SrPd2In (R-3m)
functional: SevenNet-0 (machine-learned potential)
cell volume per atom: 24 Å³/atom

CoNi2B (Cmcm)
functional: MACE-MPA-0 (machine-learned potential)
cell volume per atom: 9 Å³/atom

V6CrOsRu4 (Immm)
functional: HSE
cell volume per atom: 13 Å³/atom

tetragonal scheelite BiVO4
functional: TM
cell volume per atom: 13 Å³/atom
lab value: BiVO4 (Pbcn): volume 13.46 Å³/atom (diffraction)

ordered Sn1.25Si0.75GeC (Cm)
functional: GGA-PBEsol
cell volume per atom: 19 Å³/atom

MgHfPt2Sb2 (I-42d)
functional: PET-MAD-S 1.6 (machine-learned potential)
cell volume per atom: 21 Å³/atom

laurionite-type SrHOI
functional: GGA-PBEsol
cell volume per atom: 21 Å³/atom

monoclinic Cu2SiS3
functional: MACE-MPA-0 (machine-learned potential)
cell volume per atom: 18 Å³/atom

V4GeSiN2 (P-6m2)
functional: GGA-PBEsol
cell volume per atom: 11 Å³/atom

Y2Ag2Sn (P4/mbm)
functional: GGA-PBEsol
cell volume per atom: 23 Å³/atom

LaZn2GeC (Cmcm)
functional: AM05
cell volume per atom: 17 Å³/atom

PdIn2 (I4/mcm)
functional: HSE
cell volume per atom: 21 Å³/atom

Cd6SSe5 (P31m)
functional: GGA-PBEsol
cell volume per atom: 28 Å³/atom

ScAgGa (P-62m)
functional: MACE-MPA-0 (machine-learned potential)
cell volume per atom: 19 Å³/atom

AgZn2GaTe4 (Pm)
functional: r²SCAN
cell volume per atom: 30 Å³/atom

KNbO3 (Pm-3m)
functional: LDA
cell volume per atom: 12 Å³/atom
lab value: KNbO3 (P4mm): volume 12.98 Å³/atom (diffraction)

ordered Cd0.2Hg0.8Se0.1S0.3Te0.6 (Pm)
functional: PET-MAD-S 1.6 (machine-learned potential)
cell volume per atom: 32 Å³/atom

CdZn5O6 (Cm)
functional: MACE-MPA-0+D3(BJ) (machine-learned potential)
cell volume per atom: 13 Å³/atom

Nb2TiVS5O3 (Cm)
functional: r²SCAN
cell volume per atom: 17 Å³/atom

Al2Se2Te (Immm)
functional: GGA-PBEsol
cell volume per atom: 24 Å³/atom

ordered Hf0.25Zr0.75TiGe (Amm2)
functional: r²SCAN
cell volume per atom: 18 Å³/atom

PtAgCu5Al (R3m)
functional: EAM (force field)
cell volume per atom: 13 Å³/atom

Ta4NbSe4 (I4/m)
functional: PET-MAD-S 1.6 (machine-learned potential)
cell volume per atom: 18 Å³/atom

Mg2CoAs2O8 (P-1)
functional: GGA-PBEsol
cell volume per atom: 12 Å³/atom

2H-LiNbS2 (P6_3/mmc)
functional: GGA-PBEsol
cell volume per atom: 15 Å³/atom
lab value: volume 15.49 Å³/atom (diffraction)

CuAl2-type Ta2Ni (I4/mcm)
functional: EAM (force field)
cell volume per atom: 15 Å³/atom
lab value: volume 15.69 Å³/atom (diffraction)

YHfP2 (R-3m)
functional: r²SCAN+SOC
cell volume per atom: 20 Å³/atom

B-V2O5 (C2/c)
functional: r²SCAN
cell volume per atom: 10 Å³/atom
lab value: V2O5 (Pmmn): volume 12.91 Å³/atom (diffraction)

YPd2ZnGa2 (P-3m1)
functional: GGA-PBEsol
cell volume per atom: 17 Å³/atom

CuNi2Au3Ag3In6 (R3)
functional: PET-OMat-S (machine-learned potential)
cell volume per atom: 20 Å³/atom

Zr4GaSi (I422)
functional: PET-MAD-S 1.6 (machine-learned potential)
cell volume per atom: 20 Å³/atom

RhPd8 (I4/mmm)
functional: GGA-PBEsol
cell volume per atom: 14 Å³/atom